Computed values

formula & symmetry & case & theory & remark & result & lab value \\
\hline
Rh$_{6}$ZrHf & P4/mmm, #123 & - & DFT-r2SCAN & - & density 12.21 g/cm³; mean distance to the nearest neighbour 2.763 Å; lattice constant a 5.545 Å; lattice constant c 3.926 Å; mean distance from the Zr site to its 12 nearest neighbours 2.779 Å & - \\
Li2Zn2AsP & Cm & +1.2% uniaxial strain along [100] & DFT-r2SCAN & - & volume 15.9 Å³/atom & - \\
KAuO2 & Cmcm & -0.75% biaxial strain in the (001) plane & DFT-r2SCAN & - & static dielectric constant 5.9 & - \\
Ba2ZnO3 & Immm & - & SevenNet-0 (machine-learned potential) & - & formation energy -1.97 eV/atom & - \\
Hf2V2CN3 & Cmmm & - & DFT-PBEsol & - & bulk modulus 273 GPa & - \\
SrSnC & P4/nmm & - & DFT-PBEsol & - & lowest optical phonon at the zone centre (negative if imaginary) 79.58 cm⁻¹; resistivity from phonons at 300 K (in the basal plane) 34.30 μΩ cm; resistivity from phonons at 300 K (along c) 42.53 μΩ cm; electron-phonon coupling constant λ 0.207; electrons' mean free path at 300 K 9.224 nm & - \\
Pt$_{2}$Zr$_{3}$Hf & P4mm, #99 & - & DFT-HSE06 & - & lowest optical phonon at the zone centre (negative if imaginary) 69.14 cm⁻¹ & - \\
KNaCdSiS2Se2 & P1 & - & DFT-PBEsol & - & volume 24.2 Å³/atom & - \\
IrLaMgGe$_{2}$ & I-4m2, #119 & - & DFT-HSE06 & - & elastic constant C33 196.3 GPa; elastic constant C44 77.35 GPa; Poisson's ratio (Hill average) 0.257; longitudinal speed of sound in a polycrystal 4.772 km/s; transverse speed of sound in a polycrystal 2.729 km/s; elastic Debye temperature 335.3 K & - \\
K$_{4}$H$_{3}$F & I4/mmm, #139 & - & DFT-HSE06 & - & calculated smallest direct gap 4.783 eV & - \\
MoVSi$_{3}$Ge & Cm, #8 & - & DFT-HSE06 & - & lowest optical phonon at the zone centre (negative if imaginary) 189.8 cm⁻¹ & - \\
SrLi$_{2}$Na$_{2}$P$_{2}$ & R-3m, #166 & - & WC & - & lowest optical phonon at the zone centre (negative if imaginary) 106.2 cm⁻¹ & - \\
Ni$_{4}$PtMn & Cmmm, #65 & uniaxial strain ε = -1.5% along [100] & SevenNet-l3i5 (machine-learned potential) & - & lowest optical phonon at the zone centre (negative if imaginary) 115.2 cm⁻¹ & - \\
FeCaOS & P2$_{1}$, #4 & -2.4% (100) biaxial strain & DFT-HSE06 & - & net magnetic moment 0.00 μB/atom & - \\
ZnMg$_{2}$Cu$_{3}$Ir$_{6}$ & Cmm2, #35 & - & DFT-PBEsol & doubtful: it relaxed to a cell whose proportions differ from the given one's by over 8% & volume 13.9 Å³/atom & - \\
Ga$_{2}$Pd & Fm-3m, #225 & - & PET-OMAD-S (machine-learned potential) & without LO-TO splitting & highest zone-center phonon frequency 181 cm-1 & - \\
lithium metagermanate & P2$_{1}$2$_{1}$2$_{1}$, #19 & - & DSH & - & calculated band gap 7.62 eV & Li2GeO3 (Cmc21): optical gap = 6.0 eV \\
Al$_{2}$GaInN$_{4}$ & P-42m, #111 & - & AM05 & - & calculated smallest direct gap 1.852 eV & - \\
Sr$_{2}$BN$_{2}$I & R-3m, #166 & - & DFT-PBEsol & - & formation energy -1.39 eV/atom & - \\
InLiCs$_{2}$F$_{6}$ & P-3m1, #164 & - & vdW-DF-cx & without LO-TO splitting & highest zone-center phonon frequency 541 cm-1 & - \\
Ca2Sb2O7 & C2/m & - & SOGGA & - & formation energy -2.04 eV/atom & - \\
Ti2CoNi3Al6 & I4mm & - & MACE-MPA-0 (machine-learned potential) & - & volume 13.3 Å³/atom & - \\
SnSi$_{3}$ & Cm, #8 & - & DFT-PBEsol & without LO-TO splitting & highest zone-center phonon frequency 484 cm-1 & - \\
AcLi$_{2}$NaP$_{2}$ & P-3m1, #164 & -1.5% (0001) biaxial strain & DFT-r2SCAN & - & strain normal to the (0001) plane 0.785 % & - \\
Lu$_{4}$N$_{2}$S$_{2}$Se & C2/m, #12 & - & DFT-HSE06 & - & calculated band gap 2.34 eV & - \\
Ga$_{5}$P$_{4}$Sb & R3m, #160 & at 3 GPa & DFT-HSE06 & - & volume 21.2 Å³/atom & - \\
Ga$_{3}$RuCaLi & R3m, #160 & -1.5% (0001) biaxial strain & DFT-r2SCAN & - & strain normal to the (0001) plane 0.932 % & - \\
GaAlNa$_{2}$S$_{4}$ & I-4, #82 & - & OFR2 & - & volume 22.1 Å³/atom & - \\
In$_{3}$AuP$_{2}$Se$_{2}$ & P-4m2, #115 & using the AgIn$_{3}$P$_{2}$Se$_{2}$ cell parameters & DFT-r2SCAN & - & mean distance to the nearest neighbour 2.584 Å; mean distance from the Au site to its 4 nearest neighbours 2.615 Å & - \\
Pb$_{4}$C$_{3}$Ge & I-42m, #121 & - & DFT-r2SCAN & - & density 9.008 g/cm³; mean distance to the nearest neighbour 2.366 Å; lattice constant a 5.596 Å; lattice constant c 11.04 Å; mean distance from the Pb site to its 3 nearest neighbours 2.349 Å & - \\
La6InPb3 & Pmm2 & - & DFT-PBEsol & - & shear modulus (Hill average) 18.17 GPa; Young's modulus (Hill average) 47.43 GPa; Poisson's ratio (Hill average) 0.305; longitudinal speed of sound in a polycrystal 2.834 km/s; transverse speed of sound in a polycrystal 1.500 km/s; elastic Debye temperature 156.8 K & - \\
PtTiBa$_{2}$O$_{6}$ & Fm-3m, #225 & - & r2SCAN-L & doubtful & mean electron effective mass 0.40 m_e & - \\